Calculated properties

intermetallic MgHf2In [P4/mmm] | HSE06 hybrid DFT | calculated E_gap: 0.00 eV
InCl [Fm-3m] | HISS | calculated E_gap: 2.23 eV
intermetallic Co2Cu3Pd3 [Pmmm], (1,1) superlattice | HSE06 hybrid DFT (remark: doubtful: it relaxed to a cell whose proportions differ from the given one's by over 8%) | calculated E_gap: 0.00 eV
intermetallic NbRu2Al [P4/mmm] | r2SCAN meta-GGA | calculated E_gap: 0.00 eV
Fe3Ir4Cu [P4/mmm] | r2SCAN meta-GGA (remark: not the ground state) | calculated E_gap: 0.00 eV
Nb2Ir3Ru3 [P-3m1], 2 + 2 superlattice | HSE06 hybrid DFT | calculated E_gap: 0.00 eV
ordered CsAuTe0.5Se0.5 [Amm2], (1,1) superlattice | DD-RSH-CAM | calculated E_gap: 3.19 eV
tin mercury selenide SnHgSe2, two-dimensional (2D) nanosheet, 180°-twisted bilayer, Se-on-Sn stacking | HISS | calculated E_gap: 0.17 eV
tetrataenite (NiFe) | HISS | calculated E_gap: 0.00 eV
lithium tantalum oxide LiTaO2 [P63/mmc] | HSE06 hybrid DFT | calculated E_gap: 2.73 eV
intermetallic Pd6SnPb [Fm-3m], (1,1) superlattice | r2SCAN meta-GGA | calculated E_gap: 0.00 eV
intermetallic Ta6WIr5 [Cmmm] | HSE06 hybrid DFT | calculated E_gap: 0.00 eV
ordered In0.5Ga0.5As [P3m1], (2,2) superlattice | HSE06 hybrid DFT | calculated E_gap: 0.52 eV; vs experimental value: In0.5Ga0.5As (alloy, F-43m): band gap = 0.81 eV
MgGa2Se4 [P-42m] | HSE06 hybrid DFT | calculated E_gap: 2.25 eV; vs experimental value: MgGa2Se4 (defect chalcopyrite-like, tetragonal, I-4): band gap = 2.96 eV (powder, 300 K, UV-Vis-NIR diffuse reflectance)
Te2As2S, two-dimensional (2D) nanosheet, parallel-stacked bilayer, Te on top of Te | rVV10 | calculated E_gap: 0.68 eV
ordered Hf0.5Ti0.5V3 [P21/m], (2,2) superlattice | r2SCAN meta-GGA | calculated E_gap: 0.00 eV
wolframite-type magnesium tungstate | HSE06 hybrid DFT | calculated E_gap: 4.95 eV; vs experimental value: band gap = 4.06 eV (wolframite, monoclinic)
Rb2K2ZnCdPbSn [Cm], (2,2) superlattice | optB88-vdW | calculated E_gap: 0.19 eV
SnTeSe [P3m1], (3,3) superlattice | HSE06+D3(BJ) | calculated E_gap: 0.00 eV
ordered Hf0.25Zr0.25Ti0.5Se0.5Te1.5 [Pm], (2,2) superlattice | HSE06+D3(BJ) | calculated E_gap: 0.00 eV
intermetallic Sr2AgHgBi2 [P3m1], (1,1) superlattice | GGA-PBEsol | calculated E_gap: 0.00 eV
ZrSeHI, two-dimensional (2D) nanosheet, 180°-twisted bilayer, Se-on-I stacking | r2SCAN+D3(BJ) | calculated E_gap: 0.49 eV
gold oxide AuO [C2/m] | rev-vdW-DF2 (remark: doubtful: the gap is so narrow that the bands may be crossed or inverted) | calculated E_gap: 0.04 eV
intermetallic TiNb [Pmmn] | DFT-LDA | calculated E_gap: 0.00 eV
ordered Sr3Sn0.5Si0.5O [P4/mmm], (2,2) superlattice | HSE06 hybrid DFT | calculated E_gap: 0.23 eV
intermetallic TaMoCoRh [Pmmm] | HSE06 hybrid DFT | calculated E_gap: 0.00 eV
BiSbTe2Se2 [Cm], 1 + 1 superlattice | HSE06 hybrid DFT | calculated E_gap: 0.85 eV
VRu3 [Pm-3m] | HSE06 hybrid DFT | calculated E_gap: 0.00 eV
manganese cobalt germanide MnCoGe [P63/mmc] | r2SCAN meta-GGA | calculated E_gap: 0.00 eV
LaRhBC [P4/nmm] | HSE06 hybrid DFT | calculated E_gap: 0.00 eV
uranium nickel phosphide UNiP2 [P4/nmm] | PBEsol+SOC (remark: doubtful) | calculated E_gap: 0.00 eV
Rb2AgP [Cmcm] | M08-HX | calculated E_gap: 3.27 eV